Calculations on monoclinic ordered Hf0.5Ti0.5S2 (P2/m, monoclinic) with LDA (remark: doubtful: it includes the strain energy of another functional's geometry) yield a formation energy per atom of -1.57 eV per atom. Calculations on a 2D sheet of ordered MoS0.5Se1.5 (biaxial in-plane strain ε = +2.25%) with r2SCAN yield a lowest zone-centre optic mode frequency (negative when imaginary) of 111.6 cm⁻¹. Calculations on L11 PtAg with PBE yield an average DOS within approximately ±0.2 eV of the Fermi level of 0.417 states/eV per atom and an average electron speed at the Fermi level of 8.177 10⁵ m/s. Calculations on orthorhombic Sr2SeCl2 (Ibam, orthorhombic) with PET-MAD-S 1.6+D3(BJ) (machine-learned potential) (remark: without LO-TO splitting) yield a highest optical phonon frequency at Γ of 218 cm⁻¹. Calculations on tetragonal ordered In0.5Ga0.5P0.5As0.5 (P-4m2, tetragonal) ((110) in-plane biaxial strain of -1.2%) with PBEsol yield a cell volume per atom of 23.7 Å^3/atom. Calculations on a 2D sheet of HfTe2 (biaxial in-plane strain ε = +1%) with PBE yield a lowest zone-centre optic mode frequency (negative when imaginary) of 83.33 cm⁻¹. With PET-MAD-S 1.6 (machine-learned potential), we obtain for orthorhombic Cu2AuAg (Pmm2, orthorhombic) ((001) in-plane biaxial strain of -0.5%) a cell volume per atom of 14.7 Å^3/atom. With BLYP, we obtain for trigonal Ti2HfCN2 (P-3m1, trigonal) an average DOS within approximately ±0.2 eV of the Fermi level of 0.343 states/eV per atom. With PBE+D3(BJ), we obtain for monoclinic ScNbS4 (P2/m, monoclinic) ((100) in-plane biaxial strain of +2.25%) a distance from Sc to its farthest first-shell neighbor of 2.591 Å and a strain perpendicular to the (100) plane of -0.868 %. With LDA, we obtain for tetragonal Mg3FeTe4 (P-4m2, tetragonal) a crystallographic density Dx of 4.388 g/cm3, an average nearest-neighbor distance of 2.670 Å, a length of lattice vector a of 4.415 Å, a lattice parameter c of 12.41 Å and a mean Fe-site bond distance (CN = 4) of 2.535 Å. Calculations on h-BN with TPSS yield a computed minimum direct energy gap of 3.667 eV. Experiment gives BN (hexagonal (layered), P63/mmc) a smallest direct gap of 6.42 eV (film, 300 K, photocurrent excitation spectroscopy). Calculations on cubic Cr4C3N (Pm-3m, cubic) with LDA (remark: not the ground state) yield an average DOS within approximately ±0.2 eV of the Fermi level of 1.107 states/eV per atom, an electron spin polarization in an energy window around EF of 36.29 % and a maximum spin magnetic moment on a single atom of 0.875 μ_B. Calculations on rhombohedral MgInAlO4 (R3m, rhombohedral) with PBE+D4 yield a directional harmonic mean hole mass ⟨1/mh*⟩⁻¹ of 2.634 mₑ. Calculations on tetragonal Ni3Au5 (P4mm, tetragonal) with LDA (remark: doubtful: it includes the strain energy of another functional's geometry) yield a formation energy per atom of 0.11 eV per atom. Calculations on Li3CuB4C4 (P2/m) (+3% uniaxial strain along [001]) with PBEsol0 yield a computed minimum direct energy gap of 1.475 eV. With r2SCAN, we obtain for tetragonal Cu2NF (P-4m2, tetragonal) an average DOS within approximately ±0.2 eV of the Fermi level of 0.308 states/eV per atom and an average electron speed at the Fermi level of 3.649 10⁵ m/s. Calculations on monoclinic SnPtS4 (C2/m, monoclinic) with PBE+D3(BJ) yield a conduction-band effective mass of 0.58 mₑ. Calculations on rhombohedral CdSnO3 (R32, rhombohedral) with r2SCAN (remark: doubtful) yield a directional harmonic mean hole mass ⟨1/mh*⟩⁻¹ of 1.667 mₑ. Calculations on In2PAs (P-4m2) (+6.75% shear strain between [001] and [100]) with GFN1-xTB (tight binding) yield a lowest zone-centre optic mode frequency (negative when imaginary) of 33.53 cm⁻¹. Calculations on Sn3Sb4 (P63/m) with PBE yield a crystallographic density Dx of 5.000 g/cm3, an average nearest-neighbor distance of 2.913 Å, a length of lattice vector a of 11.79 Å, a lattice parameter c of 4.650 Å and a mean Sb-site bond distance (CN = 3) of 2.930 Å. With PBE+D3, we obtain for cubic ordered Ga0.25Al0.75N (P-43m, cubic) ((001) in-plane biaxial strain of -3%) a computed band gap of 3.22 eV. Experiment gives Ga0.25Al0.75N (alloy, wurtzite, P63mc) a band gap of 5.25 eV (film, 300 K, deep-UV photoluminescence). With PBE, we obtain for tetragonal GeSb2Te4 (I-4m2, tetragonal) a formation energy per atom of -0.01 eV per atom. When GeSb2Te4 (layered tetradymite-like, R-3m) is measured, the formation enthalpy is -79.14 kJ/mol (298 K, silver-saturated, extrapolated from 455-505 K, EMF of galvanic cells). With PBE, we obtain for hexagonal Mg2LaNiCu8 (P6_3/mmc, hexagonal) a magnetic moment per atom of 0.00 μB/atom. With PBEsol, we obtain for rhombohedral As2FeAlS6 (R3m, rhombohedral) a formation energy per atom of -0.23 eV per atom.